Formula, Symmetry, measured, Theory, Volume [Å³ per atom]
Pb4Ti2Sb2O13, Imm2, -, r2SCAN+rVV10, 13.4
Mn4SiO4(TeO3)Cl2, P21/m, "volume = 14.83 Å³/atom (293 K, diffraction)", r2SCAN+U+rVV10, 14.6
cubic SrCu3Mn4O12, No. 204, -, r2SCAN+U, 9.5
rosiaite-type SrSb2O6, -, "volume = 14.35 Å³/atom (294 K, diffraction)", DFT (r2SCAN), 14.6
Cu2CdSnSe3S, Cm, -, HSE06+D3, 22.9
cubic Ta3Co3C, No. 227, -, DFT (r2SCAN), 12.9
SmVSb3, Pbcm, -, DFT (PBEsol), 23.5
CaAl2As2, R-3m, -, r2SCAN+rVV10, 23.1